DFT results

compound  symmetry  system  theory  result  experiment
MAX-phase Ti2GaC  -  ruthenium atom occupying a titanium lattice site, 1/16 substitution  r²SCAN  cell length a 3.053 Å; lattice constant c 13.31 Å; average distance from the impurity site to the 3 nearest atoms 2.119 Å; atomic volume change ΔΩ/Ω_0 -1.330 %  -
K2ScBiTe4  P2/m  tin atom occupying a bismuth lattice site, 1/4 substitution  r²SCAN  cell length a 7.726 Å; lattice parameter b 4.415 Å; lattice constant c 8.543 Å; average distance from the impurity site to the 6 nearest atoms 3.073 Å; atomic volume change ΔΩ/Ω_0 -0.611 %  -
orthorhombic SiS2  -  -  r2SCAN+D3(BJ)  cell length a 5.502 Å; lattice parameter b 9.593 Å; lattice constant c 5.517 Å  a = 5.564 Å (structure determination, on the paper's own axes)
Nb5Si2P  Fmmm  -  r²SCAN  cell length a 9.244 Å; lattice parameter b 9.244 Å; lattice constant c 11.85 Å  -
Ga4Al4TeSe7  P3m1  -  r2SCAN+D3(BJ)  cell length a 3.792 Å; lattice constant c 32.67 Å  -
L10 MnAl  -  tungsten atom occupying a manganese lattice site, 1/16 substitution  r²SCAN  cell length a 2.718 Å; lattice constant c 3.702 Å; average distance from the impurity site to the 12 nearest atoms 2.712 Å; atomic volume change ΔΩ/Ω_0 2.085 %  -
Sn5BiSb4  Fmmm  -  r²SCAN  cell length a 6.149 Å; lattice parameter b 6.191 Å; lattice constant c 30.91 Å  -
Mn2Cr3AlS8  R-3m  -  r²SCAN  cell length a 7.148 Å; lattice constant c 17.46 Å  -
Zr2Pt3Se10  C2/m  -  r2SCAN+D3(BJ)  cell length a 13.81 Å; lattice parameter b 3.738 Å; lattice constant c 13.56 Å; density 7.408 g/cc; mean nearest-neighbor separation 2.559 Å; β angle of the conventional unit cell 94.01 degrees  -
Nb3Ru4Ga  R-3m  palladium atom occupying a ruthenium lattice site (next to 3 Ga, 5 Nb and 6 Ru), with 3.57% palladium  r²SCAN  cell length a 4.394 Å; lattice constant c 21.92 Å; average distance from the impurity site to the 14 nearest atoms 2.920 Å; atomic volume change ΔΩ/Ω_0 0.729 %  -
In5Al3As8  R3m  Si substituting for As (site 3 of 8), 1 in 24  r²SCAN  cell length a 4.201 Å; lattice constant c 82.52 Å; average distance from the impurity site to the 4 nearest atoms 2.504 Å; atomic volume change ΔΩ/Ω_0 -0.026 %  -
HgZn5Te6  R3  gallium atom occupying a zinc lattice site (site 1 of 3), 1/10 substitution  r²SCAN  cell length a 7.613 Å; lattice constant c 21.55 Å; average distance from the impurity site to the 4 nearest atoms 2.783 Å; atomic volume change ΔΩ/Ω_0 1.559 %  -
TiSn3S5Se3  Pm  Nb substituting for Ti, 1 in 4  r2SCAN+D3(BJ)  cell length a 6.432 Å; lattice parameter b 3.664 Å; lattice constant c 12.00 Å; average distance from the impurity site to the 6 nearest atoms 2.520 Å; atomic volume change ΔΩ/Ω_0 0.580 %  -
Y4Zn3Sn  R-3m  Cd substituting for Sn, 14.3% Cd  r²SCAN  cell length a 5.099 Å; lattice constant c 25.22 Å; average distance from the impurity site to the 8 nearest atoms 3.177 Å; atomic volume change ΔΩ/Ω_0 0.011 %  -
W3Si4  I4/mmm  Zn substituting for Si (10-fold site), 2.78% Zn  r²SCAN  cell length a 3.182 Å; lattice constant c 19.03 Å; average distance from the impurity site to the 10 nearest atoms 2.632 Å; atomic volume change ΔΩ/Ω_0 0.145 %  -
MgHgSe2  P1  lithium atom occupying a mercury lattice site (site 1 of 2), 1/8 substitution  r²SCAN  cell length a 3.989 Å; lattice parameter b 6.648 Å; lattice constant c 8.197 Å; average distance from the impurity site to the 3 nearest atoms 2.557 Å; atomic volume change ΔΩ/Ω_0 -1.605 %  -
Ti3Ni4  R-3  lutetium atom occupying a titanium lattice site, 1/12 substitution  r²SCAN  cell length a 11.27 Å; lattice constant c 5.035 Å; average distance from the impurity site to the 10 nearest atoms 2.754 Å; atomic volume change ΔΩ/Ω_0 2.298 %  -
VWMo2Si8  Cmm2  -  r²SCAN  cell length a 4.508 Å; lattice parameter b 7.802 Å; lattice constant c 9.001 Å; density 6.833 g/cc; mean nearest-neighbor separation 2.575 Å; minimum nearest-neighbour distance 2.556 Å  -
alpha-PbO2-type GeO2  Pbcn  phosphorus atom occupying an oxygen lattice site, 1/16 substitution  r²SCAN  cell length a 4.443 Å; lattice parameter b 5.611 Å; lattice constant c 4.896 Å; average distance from the impurity site to the 3 nearest atoms 2.049 Å; atomic volume change ΔΩ/Ω_0 11.16 %  -
Sr2Pd4ZnSi3  P-4m2  bismuth atom occupying a silicon lattice site (4-fold site), 1/12 substitution  r²SCAN  cell length a 4.385 Å; lattice constant c 9.949 Å; average distance from the impurity site to the 4 nearest atoms 2.769 Å; atomic volume change ΔΩ/Ω_0 2.093 %  -
Ba4LaRu3O12  C2/m  manganese atom occupying a ruthenium lattice site (site 1 of 2), 1/6 substitution  r²SCAN  cell length a 10.26 Å; lattice parameter b 5.919 Å; lattice constant c 10.73 Å; average distance from the impurity site to the 6 nearest atoms 1.930 Å; atomic volume change ΔΩ/Ω_0 -0.412 %  -
Ru17PtRh6  C2  -  r²SCAN  cell length a 10.14 Å; lattice parameter b 9.383 Å; lattice constant c 6.903 Å  -
MgO  Fm-3m  gallium atom occupying a magnesium lattice site, with 3.7% gallium  r²SCAN  cell length a 4.212 Å; average distance from the impurity site to the 6 nearest atoms 2.183 Å; atomic volume change ΔΩ/Ω_0 1.235 %  -
Hf6C  P-31m  silicon atom occupying a carbon lattice site, 1/4 substitution  r²SCAN  cell length a 5.625 Å; lattice constant c 5.296 Å; average distance from the impurity site to the 6 nearest atoms 2.494 Å; atomic volume change ΔΩ/Ω_0 2.896 %  -